First-principles data

MACE-MPA-0 (machine-learned potential) predicts that GeSi₂ (C2/m) (+3.6% uniaxial strain along [100]) has a volume per atom of 21.7 A^3/atom.
r2SCAN gives Al₃Pd₃Sc₂ (P4̄m2) (+1.5% biaxial strain in the (001) plane) a volume per atom of 16.6 A^3/atom.
PET-OMat-S (machine-learned potential) predicts that TiZr₆N₇ (R3̄m) (+1.5% biaxial strain in the (0001) plane) has a volume per atom of 12.0 A^3/atom.
Experimentally, unstrained ZnCO3 (R-3c) has a volume of 9.39 Å³/atom (diffraction). PBEsol predicts that smithsonite (zinc carbonate) (R3̄c) (+0.8% biaxial strain in the (0001) plane) has a volume per atom of 9.4 A^3/atom.
PBEsol predicts that ZnMgO₂ (R3m) has a volume per atom of 11.8 A^3/atom.
In experiments on unstrained SnO (P4/nmm), the volume is 17.48 Å³/atom (diffraction). PET-OMat-S+D3(BJ) (machine-learned potential) gives SnO (Pmn21) (+1% uniaxial strain along [001]) a volume per atom of 18.2 A^3/atom.
Experiment gives SnBa (Cmcm) a volume of 38.53 Å³/atom (diffraction). PBEsol gives SnBa (Cmcm) a volume per atom of 38.4 A^3/atom.
In the lab, PbTiO3 (P4mm) at ambient pressure shows a volume of 12.67 Å³/atom (158 K, diffraction). PET-OMat-S (machine-learned potential) predicts that cubic perovskite PTO (at 4 GPa) has a volume per atom of 12.2 A^3/atom.